DFT results

* GeBi2Te4, sheet: PBEsol EA 4.25 eV
* TiCuPtAl in P4mm: PBEsol near-Fermi-level density of states (DOS, window half-width ≈ 0.2 eV) 0.739 states/eV per atom, average vF 3.431 10⁵ m/s, directionally averaged bare plasma frequency 4.745 eV, ħω_p,ab 4.798 eV, product of resistivity and electron mean free path, averaged over directions 9.591 10⁻¹⁶ Ω m², basal-plane ρλ 8.667 10⁻¹⁶ Ω m²
* 2H-gold: PBE G_VRH 22.94 GPa, VRH Young's modulus 65.19 GPa, Poisson's ratio (Voigt–Reuss–Hill average) 0.421, isotropic aggregate VP 3.039 km/s, polycrystalline transverse sound velocity 1.124 km/s, Debye temperature from elastic wave velocities 144.9 K [lab value: Au (Fm-3m): shear modulus = 27 GPa (approximate value), Poisson's ratio = 0.42, transverse speed of sound = 1.2 km/s (polycrystal, 295 K); Au (fcc, Fm-3m): Young's modulus = 80 GPa (298 K), Debye temperature = 162 K; Au (phase not stated): longitudinal speed of sound = 3.24 km/s (bulk (plate) velocity)]
* Rh2Co4CuAl7 in Amm2: MACE-MPA-0 (machine-learned potential) ΔHf -0.68 eV atom⁻¹
* ordered Ge0.75Si0.25 in R-3m: r2SCAN V/N 22.1 Å³/atom
* ordered MgSe0.75S0.25 in Pm-3m, [001]–[110] shear strain: +1.2%: PBE E(ε) − E(0) 0.409 meV atom⁻¹, shear stress 0.540 GPa
* NbAsO5 in P4/nmm, +2% uniaxial strain along [110]: PBE strain averaged over the two transverse directions -0.788 %
* B2PSb in P3m1: PET-MAD-S 1.6 (machine-learned potential) V/N 14.8 Å³/atom
* tetragonal palladous oxide: LDA frequency of the lowest Γ-point optical mode (negative values denote imaginary frequencies) 162.0 cm-1
* ordered Sn0.75Ge0.25O in Cm: LDA calculated Eg^dir 1.650 eV
* Ni4AuCuSn2 in R-3m: PBE ΔHf -0.12 eV atom⁻¹
* Ga2NP in R3m: LDA V/N 15.3 Å³/atom
* Co3Te4 in Fd-3m: r2SCAN near-Fermi-level density of states (DOS, window half-width ≈ 0.4 eV) 0.600 states/eV per atom
* MnCdO2 in P4/mmm, using the MgCdO2 cell parameters: PBE near-Fermi-level density of states (DOS, window half-width ≈ 0.2 eV) 0.107 states/eV per atom, electron spin polarization in an energy window around EF 82.02 %, largest on-site spin moment 4.479 μ_B
* Ga2CS in R3m: PBE hole eff. mass (directional harmonic avg.) 0.288 m_0, G_VRH 49.58 GPa, VRH Young's modulus 121.9 GPa, elastic stiffness c11 202.1 GPa, elastic stiffness c12 52.70 GPa
* Sb2STe2 in Cm, at 1.5 GPa: revTPSS calculated energy band gap 0.16 eV
* Sr2ZrTiO6 in Fm-3m: rigid-ion Morse (force field) V/N 13.1 Å³/atom
* ordered Mg0.5Zn0.5WO4 in P2: MACE-MPA-0 (machine-learned potential) bulk modulus B0 131 GPa
* Sn2ZnO3, sheet: vdW-DF-C09 (remark: doubtful: it relaxed to a cell whose proportions differ from the given one's by over 8%) ionization potential (IP) 5.12 eV
* ordered Sr0.5Ca0.5CuO2 in P4/mmm, under biaxial strain of -0.5% in the (001) plane: MACE-MPA-0 (machine-learned potential) E(ε) − E(0) 0.719 meV atom⁻¹, mean biaxial stress (tension positive) -1.808 GPa
* SrZn2As2 in P-3m1: r2SCAN calculated energy band gap 0.71 eV
* beta-Si3N4 in P63/m, +1.5% biaxial strain in the (11-20) plane: GFN1-xTB (tight binding) V/N 11.5 Å³/atom [lab value: unstrained Si3N4 (P63/m): volume = 10.40 Å³/atom (295 K, diffraction)]
* germanium(II) selenide, sheet: PBE calculated energy band gap 1.14 eV
* SrFe2P2 in I4/mmm: PBEsol V/N 15.9 Å³/atom
* ordered InGa0.5Al0.5O3 in R3, under uniaxial strain of +3% in the [0001] direction: PBE strain averaged over the two transverse directions -0.529 %
* Al2NP in P3m1: PBEsol a-axis lattice constant 3.458 Å, c-axis length 5.773 Å, ρ 2.749 g cm⁻³, mean NN distance 2.025 Å
* ScInAl2O6 in R3: PBE0 calculated Eg^dir 6.275 eV
* ordered W0.5Mo0.5Te2 in Pmmn, under uniaxial strain of -0.75% in the [001] direction: rVV10 (remark: doubtful) hole eff. mass (directional harmonic avg.) 1.452 m_0
* ZnSbAsO in P4/nmm, under an applied pressure of 12 GPa: r2SCAN ΔV/V -10.75 %
* ordered CdS0.6Se0.4 in Cm, under biaxial strain of -1.5% in the (001) plane: PBE CBM effective mass 0.09 m_0
* TaZrC2 in R-3m: r2SCAN near-Fermi-level density of states (DOS, window half-width ≈ 0.2 eV) 0.226 states/eV per atom
* elemental selenium in P3_121, under biaxial strain of -1.5% in the (0001) plane: PET-OMAD-S+D3(BJ) (machine-learned potential) E(ε) − E(0) 1.559 meV atom⁻¹, mean biaxial stress (tension positive) -0.783 GPa